| Compound | Symmetry | Case | Functional | Remark | Result | experimental value |
|---|---|---|---|---|---|---|
| orthorhombic In4PAsSb2 | Aem2, No. 39 | P = 2 GPa | r2SCAN meta-GGA | - | calculated E_g^dir 0.230 eV | - |
| triclinic C6H16Al2Cl4N2 | P-1, No. 2 | - | PET-OMAD-S+D3(BJ) (machine-learned potential) | - | average volume per atom 10.7 Å3/atom | - |
| rhombohedral scandium bismuth iron oxide (ScBiFe2O6) | R3, No. 146 | magnetic moments reversed on every other (0001) plane | r2SCAN meta-GGA | - | largest single-site spin moment (m_max) 3.778 μ_B; ΔE relative to the FM-initialized calculation -254.9 meV per Fe atom | - |
| rhombohedral In4Al3NAs6 | R3m, No. 160 | - | PET-OMat-S (machine-learned potential) | - | K_0 60 GPa | - |
| tetragonal calcium cobalt gold silicide (CaCoAuSi2) | I-4m2, No. 119 | - | HSE06 hybrid DFT | - | average volume per atom 17.5 Å3/atom | - |
| rock-salt ScN | Fm-3m, No. 225 | -0.75% biaxial strain parallel to (110) | DFT (PBEsol) | - | calculated bandgap energy 0.00 eV | unstrained ScN (Fm-3m): band gap = 0.9 eV |
| orthorhombic niobium tantalum vanadium germanide (Nb2TaVGe2) | Immm, No. 71 | - | HSEsol+SOC | - | calculated bandgap energy 0.00 eV | - |
| tetragonal vanadium sulfide (V5S4) | I4/m, No. 87 | +2.4% biaxial strain parallel to (100) | r2SCAN meta-GGA | doubtful | energy relative to the unstrained structure 10.98 meV atom⁻¹ | - |
| Sr3WS6 | C2/m | - | r2SCAN meta-GGA | - | mean first-shell distance ⟨R⟩ for the S site 2.388 Å | - |
| Pt7Cu | Fm-3m | +2% uniaxial strain along [111] | r2SCAN meta-GGA | - | mean density of states in a window of roughly ±0.2 eV centred on E_F 1.194 states/eV per atom; energy relative to the unstrained structure 4.422 meV atom⁻¹; σ (uniaxial, tension positive) 4.848 GPa | - |
| monoclinic In2Ga2STe5 | Cm, No. 8 | +1.5% biaxial strain parallel to (100) | HSE06 hybrid DFT | - | calculated E_g^dir 0.810 eV; energy relative to the unstrained structure 2.397 meV atom⁻¹; mean in-plane normal stress in the tension-positive convention 0.799 GPa | - |
| tetragonal intermetallic HfNi2Zn | P4/mmm, No. 123 | - | HSEsol | - | calculated bandgap energy 0.00 eV | - |
| orthorhombic gallium scandium nitride (GaSc2N3) | Amm2, No. 38 | - | r2SCAN meta-GGA | - | average electron effective mass 0.31 m0 | - |
| cubic intermetallic TaFe4Cd | F-43m, No. 216 | - | HISS | - | magnetic moment 1.62 μB per atom | - |
| rhombohedral GeAs2Te4 | R-3m, No. 166 | +1% biaxial strain parallel to (0001) | HSE06 hybrid DFT | - | calculated bandgap energy 0.41 eV | - |
| NiAl | P213 | - | MS2 | - | average volume per atom 11.9 Å3/atom | NiAl (Pm-3m): volume = 11.96 Å³/atom (diffraction) |
| rhombohedral tantalum vanadium molybdenum oxide (TaV2MoO6) | R3, No. 146 | - | PBEsol+U | - | mean density of states in a window of roughly ±0.2 eV centred on E_F 0.208 states/eV per atom; near-E_F spin polarization -94.64 %; largest single-site spin moment (m_max) 1.826 μ_B | - |
| Al9Ga3N2 | P-3m1 | - | SevenNet-l3i5 (machine-learned potential) | - | K_0 60 GPa | - |
| triclinic C24H10F24N10Rh2 | P-1, No. 2 | - | SevenNet-l3i5+D3(BJ) (machine-learned potential) | - | average volume per atom 12.4 Å3/atom | volume = 12.58 Å³/atom (100 K, diffraction) |
| orthorhombic SnSeTe | Immm, No. 71 | P = 4.5 GPa | rVV10 | - | lattice parameter along the a axis 3.829 Å; lattice parameter b 7.619 Å; unit-cell edge length c 12.81 Å; crystal density 5.782 g cm⁻³; avg. NN distance r_NN 2.670 Å; average distance from the Sn site to its 4 nearest neighbors 2.706 Å | - |
| hexagonal intermetallic UCoGa | P-62m, No. 189 | +1.6% biaxial strain parallel to (0001) | TM | - | mean density of states in a window of roughly ±0.2 eV centred on E_F 1.056 states/eV per atom; near-E_F spin polarization 32.78 %; largest single-site spin moment (m_max) 1.573 μ_B | - |
| monoclinic C10F4N4S4 | P21/c, No. 14 | keeping the C10H4N4S4 lattice | DFT-LDA | doubtful | orientationally averaged effective hole mass (harmonic average) 1.727 m0 | - |
| monoclinic tantalum platinum telluride (TaPtTe4) | P2/m, No. 10 | - | r2SCAN+D3(BJ) | - | E_f -0.29 eV/atom | - |
| HfTi3Si2C6 | P3m1 | +2.4% uniaxial strain along [11-20], other dimensions held | B3PW91 | - | calculated bandgap energy 1.88 eV | - |
| monoclinic Mo2ReS4Se2 | Cm, No. 8 | P = 2 GPa | r2SCAN+D3(BJ) | - | average volume per atom 18.0 Å3/atom | - |
| monoclinic manganese cobalt silicide (MnCoSi) | Cm, No. 8 | - | DFT (PBEsol) | not the ground state; doubtful | average volume per atom 10.6 Å3/atom | MnCoSi (Pnma): volume = 12.34 Å³/atom (diffraction) |
| monoclinic platinum zinc silicide (Pt2ZnSi2) | C2/m, No. 12 | - | DFT (PBEsol) | without LO-TO splitting | highest phonon wavenumber at q = 0 (without LO–TO splitting) 447 1/cm | - |
| AuCu4NiSn2 | Amm2 | - | SevenNet-0 (machine-learned potential) | - | E_f -0.03 eV/atom | - |
| tetragonal yttrium cobalt osmium germanide (YCoOsGe2) | I-4m2, No. 119 | - | LAK | - | mean density of states in a window of roughly ±0.2 eV centred on E_F 0.397 states/eV per atom | - |
| Ag4TeSe2 | P1 | +1% uniaxial strain along [100] | DFT (PBEsol) | - | mean density of states in a window of roughly ±0.4 eV centred on E_F 0.173 states/eV per atom; energy relative to the unstrained structure 0.121 meV atom⁻¹; σ (uniaxial, tension positive) 0.178 GPa | - |
| alpha-UCdO4 | - | +4.5% biaxial strain parallel to (0001) | PBEsol+D3(BJ) | - | total (electronic + ionic) dielectric constant 24.6 | - |
| trigonal hafnium niobium selenide (HfNbSe4) | P-3m1, No. 164 | - | rVV10 | - | mean density of states in a window of roughly ±0.4 eV centred on E_F 0.403 states/eV per atom; G_H 25.30 GPa; Hill-averaged Young's modulus 62.43 GPa; elastic stiffness coefficient c11 113.7 GPa; elastic stiffness coefficient c12 24.69 GPa; elastic stiffness coefficient c13 14.00 GPa | - |